{"formula": "GaInN2", "sg": "R-3m", "case": "-2% (0001) biaxial strain", "xc": "PBE+D3", "calculated band-gap energy [eV]": 0.62, "experiment": "In0.5Ga0.5N (alloy, wurtzite, P63mc): band gap 1.75 eV (film, 295 K, optical absorption)"}
{"formula": "rock-salt zirconium carbide", "case": "pressure: 16 GPa", "xc": "SCAN", "calculated band-gap energy [eV]": 0.00}
{"formula": "TiZr3C4", "sg": "Pm-3m", "xc": "WC", "calculated band-gap energy [eV]": 0.00}
{"formula": "stishovite (silica)", "xc": "B3LYP", "calculated band-gap energy [eV]": 7.96, "experiment": "optical gap 8.75 eV (single crystal, 290 K, optical absorption threshold)"}